Computed values

Q: What does r²SCAN+rVV10 give for monoclinic AcH₂I₃ (#12)?
A: The mean Bader charge on actinium atoms is 2.06 e, the mean Bader charge on hydrogen atoms is -0.01 e and the mean Bader charge on iodine atoms is -0.68 e.

Task: estimate the r2SCAN result for monoclinic CoTa₂Si₂ (#12).
Answer: density of electronic states at εF 0.28 per eV per atom

Q: What does r2SCAN give for CaAg (Pm-3m)?
A: The atomic volume is 25 Å^3/atom.
In experiments on CaAg (Cmcm), the volume is 27.05 Å³/atom (diffraction).

Task: estimate the r2SCAN result for Sr2CaAu (Cmcm).
Answer: single-crystal elastic constant C44 2.0 GPa, single-crystal elastic constant C55 11.0 GPa and single-crystal elastic constant C66 7.6 GPa

Task: estimate the r²SCAN+rVV10 result for cubic AlPr₃N (#221).
Answer: mean Pr Bader volume 23.8 Å³, mean Al Bader volume 40.7 Å³ and mean N Bader volume 14.9 Å³

Q: What does r2SCAN give for Ag3RuBr2F6 (C2/m)?
A: The formation energy relative to the convex hull is 0.0 meV per atom, the atomization energy per atom is 3.29 eV/atom and the density ρ is 5.31 g/cm^3.

Q: What does r2SCAN give for tetragonal Ru₅Zr₂ScB₂ (#127)?
A: The unscreened Drude plasma frequency ħω_p is 3.20 eV, the minimum unscreened ħω_p over polarizations is 2.76 eV, the lowest plasmon energy is 14.07 eV, the αs (opaque sample) is 44 %, the light transmittance τv of a 10 nm layer is 24 % and the hyperbolic window width is 0.00 eV.

Q: What does r2SCAN give for BaPd4BiP2 (P4/mmm)?
A: The density of electronic states at εF is 0.56 per eV per atom.

Task: estimate the r²SCAN shifted to the HSE06 gap result for beta-Na₂S₂ (#194).
Answer: refractive index extrapolated to infinite wavelength 1.95, optical dielectric constant 3.81, index of refraction at 589 nm 2.07, birefringence in the long-wavelength limit 0.414, birefringence Δn at 589 nm 0.459 and direct-transition absorption onset at α = 1 × 10⁴ cm⁻¹ 2.36 eV

Task: estimate the r2SCAN result for BaScHS2 (P4/mmm).
Answer: occupation n_5p per Ba atom 6.0, occupied Ba 5p band centre relative to the VBM -12.09 eV, occupation n_3d per Sc atom 1.6, occupation n_1s per H atom 1.4, occupied H 1s band centre relative to the VBM -2.44 eV and occupation n_3p per S atom 5.1

Task: estimate the r²SCAN+rVV10 result for tetragonal SnLa₂CaN (#123).
Answer: principal EFG component Vzz at the Ca site -6.68 ×10²¹ V/m², Ca-site field-gradient asymmetry parameter 0.00, Ca quadrupolar coupling constant CQ (absolute value) 6.59 MHz, highest pure quadrupole resonance frequency of calcium 1.41 MHz, principal EFG component Vzz at the La site -27.1 ×10²¹ V/m² and La-site field-gradient asymmetry parameter 0.02

Task: estimate the r²SCAN+U result for triclinic Mo₂La₅O₁₂ (#1).
Answer: mean La Bader volume 19.0 Å³, mean Mo Bader volume 10.1 Å³ and mean O Bader volume 15.0 Å³

Q: What does r2SCAN give for orthorhombic AuMg₄Ba (#51)?
A: The single-crystal elastic constant C11 is 49.7 GPa, the single-crystal elastic constant C12 is 30.4 GPa, the single-crystal elastic constant C13 is 21.8 GPa, the single-crystal elastic constant C22 is 49.7 GPa, the single-crystal elastic constant C23 is 23.4 GPa and the single-crystal elastic constant C33 is 44.1 GPa.

Q: What does r2SCAN give for tetragonal AlNi₄La₂P₃ (#115)?
A: The atomic volume is 16 Å^3/atom.

Task: estimate the r2SCAN result for orthorhombic Zn₆Au₆Sc (#71).
Answer: Zn–Zn nearest-neighbor distance 2.59 Å, dNN(Au–Zn) 2.67 Å and dNN(Sc–Au) 2.94 Å

Task: estimate the r2SCAN result for tetragonal Al₃PdTi₁₂ (#123).
Answer: principal EFG component Vzz at the Pd site -2.07 ×10²¹ V/m², Pd-site field-gradient asymmetry parameter 0.00, Pd quadrupolar coupling constant CQ (absolute value) 33.0 MHz and highest pure quadrupole resonance frequency of palladium 9.89 MHz

Task: estimate the r2SCAN result for FeCo3 (I4/mmm).
Answer: ΔHf 0.0 eV/atom

Q: What does r2SCAN give for hexagonal BiSnTi₄N₂ (#187)?
A: The mean Bader charge on titanium atoms is 1.41 e, the mean Bader charge on tin atoms is -0.90 e, the mean Bader charge on bismuth atoms is -0.83 e and the mean Bader charge on nitrogen atoms is -1.96 e.

Q: What does r2SCAN give for hexagonal MoHf₆Sb₂ (#189)?
A: The mean Bader charge on hafnium atoms is 0.98 e, the mean Bader charge on molybdenum atoms is -2.21 e and the mean Bader charge on antimony atoms is -1.83 e.

Q: What does r2SCAN give for CaSn5 (Immm)?
A: The principal EFG component Vzz at the Ca site is 1.30 ×10²¹ V/m², the Ca-site field-gradient asymmetry parameter is 0.71, the Ca quadrupolar coupling constant CQ (absolute value) is 1.28 MHz and the highest pure quadrupole resonance frequency of calcium is 0.259 MHz.

Q: What does r2SCAN give for orthorhombic Ir₄Sc₃Si₄ (#71)?
A: The density of electronic states at εF is 0.36 per eV per atom.

Task: estimate the r²SCAN+rVV10 result for monoclinic Sn₂BiLiSe₄ (#10).
Answer: density of electronic states at εF 0.031 per eV per atom

Q: What does r2SCAN give for cubic Zn₄Zr (#225)?
A: The ε2^inter(3 eV) is 17 and the ε2^inter(5 eV) is 9.8.

Task: estimate the HSE06 result for triclinic NaZn(OH)₃·3H₂O (#2).
Answer: theoretical VBM–CBM gap 5.6 eV